We ran DFT (PBEsol) on InSbS2 (P-6m2) and found that its lattice constant a is 3.641 Å, its lattice constant c is 8.823 Å, its ρ is 4.930 g/cc and its average nearest-neighbor distance is 2.691 Å.
We ran DFT (PBE) on Cu2GaAlO4 (C2/m) (-0.5% biaxial strain in the (001) plane) (remark: doubtful) and found that its out-of-plane strain ε_⊥ for the (001) orientation is 0.380 %.
We ran DFT (r2SCAN) on Ca2CdCo3O6 (Fmmm) and found that its largest on-site spin moment is 2.600 μ_B.
When ordered PbS0.5Se0.5 (R-3m, no. 166) is calculated with PBE0, the calculated E_gap is 1.3 eV. In the lab, PbS0.5Se0.5 (alloy, Fm-3m) shows a band gap of 0.33 eV (300 K).
We ran PBE+D3(BJ) on ordered In0.5Ga0.5Se0.75Te0.25 (Cm, no. 8) and found that its E_form is -0.4 eV atom⁻¹.
When Al4NbMo (P2, no. 3) is calculated with PET-MAD-S 1.6 (machine-learned potential) (remark: without LO-TO splitting), the highest phonon wavenumber at q = 0 (without LO–TO splitting) is 375 1/cm.
We ran PET-OMAD-S (machine-learned potential) on strontium hexaboride (Pm-3m, no. 221) (-2.4% uniaxial strain along [110]) (remark: without LO-TO splitting) and found that its highest phonon wavenumber at q = 0 (without LO–TO splitting) is 1207 1/cm.
When a sheet of SnGeTe2 is calculated with DFT (PBEsol), the average nearest-neighbor distance is 2.795 Å, the thickness between the outermost atoms is 3.052 Å, the lattice constant a is 4.326 Å, the b-axis lattice constant is 4.423 Å and the mean radius of the first coordination shell around the tellurium site is 2.976 Å.
We ran HSE06@PBE on tetragonal lead(II) oxide and found that its calculated smallest valence-to-conduction band gap at the same k-point is 3.232 eV. When it is measured, the smallest direct gap is 2.84 eV (300 K, optical absorption).
When Al2BiLuO6 (R3, no. 146) (-1.2% biaxial strain in the (0001) plane) is calculated with DFT (PBE), the average volume per atom is 11 Å³/atom.
We ran DFT (PBE) on Sr2Cu3InO7 (Pmmm) (at 8 GPa) and found that its DOS near E_F (about ±0.4 eV) is 0.246 states/eV per atom.
We ran DFT-LDA on epsilon-tantalum nitride (P-62m, no. 189) and found that its DOS near E_F (about ±0.2 eV) is 0.098 states/eV per atom.
We ran DFT (PBE) on rutile SnO2 (P42/mnm) (+3% uniaxial strain along [001]) and found that its average volume per atom is 13 Å³/atom. When unstrained SnO2 (P42/mnm) is measured, the volume is 11.92 Å³/atom (diffraction).
We ran DFT (PBEsol) on Zn2SiGeP4 (Pc) and found that its E_form is -0.3 eV atom⁻¹.
When T2-Al2MgC2 (-2.4% biaxial strain in the (11-20) plane) is calculated with DFT-LDA, the average volume per atom is 11 Å³/atom. In experiments on unstrained Al2MgC2 (P-3m1), the volume is 11.49 Å³/atom (298 K, diffraction).
When SbNbO4 (Pnna, no. 52) is calculated with DFT (PBEsol), the calculated smallest valence-to-conduction band gap at the same k-point is 2.682 eV. In experiments on SbNbO4 (Pna21), the band gap is 3.1 eV (powder, diffuse reflectance).
We ran PET-OMAD-S (machine-learned potential) on Mg14LiSbO16 (P4/mmm, no. 123) (-1.5% biaxial strain in the (110) plane) and found that its average volume per atom is 10 Å³/atom.
When an ultrathin sheet of LaNdBr4 (+6% biaxial strain in its plane) is calculated with hybrid DFT (HSE06), the calculated E_gap is 0.0 eV.
When LuNbSe6 (Pm) is calculated with PBE+D3(BJ), the lattice constant a is 5.284 Å, the b-axis lattice constant is 3.571 Å, the lattice constant c is 9.479 Å, the ρ is 6.922 g/cc, the average nearest-neighbor distance is 2.597 Å and the conventional unit cell angle β is 95.78 deg.
When AlTaO4 (P-4m2) is calculated with DFT (r2SCAN), the calculated smallest valence-to-conduction band gap at the same k-point is 3.408 eV.
When CaZnC2O6 (R-3) is calculated with AM05, the calculated smallest valence-to-conduction band gap at the same k-point is 4.965 eV.
When Janus SnSSe is calculated with HSE06@PBE, the calculated E_gap is 1.4 eV. In the lab, SnSSe (alloy, P-3m1) shows a band gap of 1.59 eV (nanostructure, diffuse reflectance).
We ran DFT (PBE) on ordered NiGe0.125Si0.875 (Pm, no. 6) (+3% uniaxial strain along [100]) and found that its lattice constant a is 5.393 Å, its b-axis lattice constant is 3.221 Å, its lattice constant c is 11.47 Å, its ρ is 6.157 g/cc, its average nearest-neighbor distance is 2.308 Å and its shortest Si–neighbor distance in the first coordination shell is 2.293 Å.
We ran PBE0@PBE on HgBa2B2O6 (R-3m, no. 166) (at 7.5 GPa) and found that its calculated smallest valence-to-conduction band gap at the same k-point is 4.255 eV.